- CuSbAs2 in No. 122: r2SCAN mean atomic volume 24.2 Å³/atom
- TaAu6Sb in P4/mmm: MACE-MPA-0 (machine-learned potential) mean atomic volume 19.0 Å³/atom
- YAlO2S in No. 99, -1.2% biaxial strain in the (001) plane: PBEsol mean atomic volume 14.2 Å³/atom
- Zr4NO in No. 109: MACE-MPA-0 (machine-learned potential) mean atomic volume 16.4 Å³/atom
- SnTe2 in Fd-3m: SevenNet-l3i5 (machine-learned potential) mean atomic volume 35.5 Å³/atom
- O1-NiO2 in P-3m1: rev-vdW-DF2 (remark: doubtful: it relaxed to a cell whose proportions differ from the given one's by over 8%) mean atomic volume 9.8 Å³/atom
- Pb3CdSe2Te2 in No. 166, +0.75% biaxial strain in the (11-20) plane: PET-MAD-S 1.6 (machine-learned potential) mean atomic volume 30.5 Å³/atom
- CuTlS2 in P-4m2: MACE-MPA-0 (machine-learned potential) mean atomic volume 22.9 Å³/atom [measured: CuTlS2 (I-42d): volume 21.87 Å³/atom (diffraction)]
- rock-salt GaSb: PET-MAD-S 1.6 (machine-learned potential) mean atomic volume 23.6 Å³/atom
- Hf4C3 in R-3m: SevenNet-l3i5 (machine-learned potential) mean atomic volume 14.3 Å³/atom
- Sb4AlP5 in No. 119: r2SCAN mean atomic volume 26.1 Å³/atom
- ScYSe3 in No. 11: LDA mean atomic volume 24.7 Å³/atom
- La2RhGa4Ge2 in No. 139: PBEsol mean atomic volume 20.6 Å³/atom
- C16H11N3 in P-1, at 2 GPa: r2SCAN+D3(BJ) mean atomic volume 8.5 Å³/atom [measured: C16H11N3 (P-1) at ambient pressure: volume 9.89 Å³/atom (293 K, diffraction)]
- Ca2Ni3Ga in No. 166: PBEsol mean atomic volume 15.7 Å³/atom
- Cs3Tl2GaO6 in No. 12, +0.75% biaxial strain in the (010) plane: HSE06 mean atomic volume 17.0 Å³/atom
- BaTa4C6 in No. 123, +2% uniaxial strain along [110]: PBEsol mean atomic volume 14.8 Å³/atom
- Cu2InAlS2Se2 in No. 1, at 6 GPa: HSE06 mean atomic volume 20.0 Å³/atom
- MoAu5 in No. 10, +0.8% biaxial strain in the (001) plane: PBEsol mean atomic volume 16.9 Å³/atom
- Pb4Ga4GeS12 in No. 114, +3.6% biaxial strain in the (001) plane: PBEsol mean atomic volume 24.2 Å³/atom [measured: unstrained Pb4Ga4GeS12 (P-421c): volume 23.43 Å³/atom (293 K, diffraction)]
- VPd4Au3 in No. 69, -2% biaxial strain in the (001) plane: PET-OMat-S (machine-learned potential) mean atomic volume 15.8 Å³/atom
- Cs2FeSe2 in No. 72: PBEsol mean atomic volume 33.8 Å³/atom
- ordered Ta0.5Nb0.5Pt4 in No. 65: PET-OMAD-S (machine-learned potential) mean atomic volume 15.4 Å³/atom
- La2YCu3O6 in No. 12: r2SCAN mean atomic volume 17.1 Å³/atom